First-principles data

DFT (PBEsol) run on monoclinic gallium(III) oxide finished: V/N = 10.6 Å3/atom; vs experiment: volume = 10.44 Å³/atom (273 K, diffraction)
DFT (PBEsol) run on CoCu in P6̄m2, uniaxial [112̄0] strain of -0.8% finished: V/N = 10.9 Å3/atom